At the HSE06 level, SbO2(OH) (space group P-1) shows a computed least direct gap of 3.72 eV.

At the HSE06 level, Li3TeF (space group Pm-3m) shows a computed least direct gap of 3.58 eV.

At the HSE06 level, Be2GaGe2N5 (space group C2221) shows a computed least direct gap of 4.40 eV and a computed band gap with spin-orbit coupling of 4.40 eV.

According to r²SCANh, Pr3CBr5 (space group C2/m) (remark: 4f levels left out) has a computed least direct gap of 2.98 eV and a computed band gap with spin-orbit coupling of 2.83 eV.

According to HSE06, Y2Te3 (space group C2/m) has a computed least direct gap of 1.98 eV and a computed band gap with spin-orbit coupling of 1.13 eV.

At the HSE06 level, RbCuSe (space group P63/mmc) shows a computed least direct gap of 1.23 eV, a computed band gap with spin-orbit coupling of 1.18 eV, a density of 4.73 g/cm³ and an energy above competing phases of 41 meV/atom.

According to HSE06+D3, MgGa2SeS3 (space group Pnma) has a computed least direct gap of 3.00 eV, a computed band gap with spin-orbit coupling of 2.92 eV, a density of 3.72 g/cm³ and an energy above competing phases of 77 meV/atom.

According to HSE06, InAl2P3 (space group Cc) has a computed least direct gap of 2.51 eV.

At the HSE06+D3 level, AsP3S6 (space group P21/m) shows a computed least direct gap of 3.18 eV, a computed band gap with spin-orbit coupling of 3.04 eV, a density of 2.47 g/cm³ and an energy above competing phases of 47 meV/atom.

At the HSE06 level, SrSO4 (space group Cmcm) shows a computed least direct gap of 8.05 eV.

According to HSE06, CrB6O12 (space group R-3) has a computed least direct gap of 2.49 eV.

At the HSE06 level, LaAg3Se3 (space group R-3) shows a computed least direct gap of 1.83 eV and a computed band gap with spin-orbit coupling of 1.70 eV.

At the r²SCAN0 level, AgBiF4 (space group P4/mmm) shows a computed least direct gap of 5.05 eV, a density of 7.23 g/cm³ and an energy above competing phases of 16 meV/atom.

At the r²SCAN+U level, SrNiSi4O10 (space group P4/ncc) (nonmagnetic calculation) shows a computed least direct gap of 3.12 eV.

According to HSE06, ordered In0.5Al0.5F3 (space group Fm-3m) has a computed least direct gap of 7.53 eV and a computed band gap with spin-orbit coupling of 7.52 eV.

According to HSE06, Be4PaN4 (space group I41/amd) has a computed least direct gap of 0.57 eV.

At the HSE06 level, Cs4Na3CaSbTe3 (space group P21/m) shows a computed least direct gap of 2.22 eV and a computed band gap with spin-orbit coupling of 2.00 eV.

According to HSE06, CaZnS2 (space group P63mc) has a computed least direct gap of 2.85 eV.

At the HSE06 level, KNa2In(PO4)2 (space group P-3) shows a computed least direct gap of 5.96 eV.

According to r²SCANh, Na2Ra3HgAs2S2 (space group P-3m1) has a computed least direct gap of 1.91 eV, a computed band gap with spin-orbit coupling of 1.63 eV and a density of 5.62 g/cm³.

At the HSE06 level, SrBi2O4 (space group Pnma) shows a computed least direct gap of 2.55 eV.

At the HSE06 level, Bi2MgO6 (space group P42/mnm) shows a computed least direct gap of 1.09 eV. When Bi2MgO6 (P42/mnm) is measured, the band gap is 1.8 eV (powder, optical band gap).

At the HSE06 level, Cd2AlTaO6 (space group R-3) shows a computed least direct gap of 3.96 eV.

According to HSE06, monoclinic ZnWO4 has a computed least direct gap of 4.44 eV and a computed band gap with spin-orbit coupling of 4.41 eV.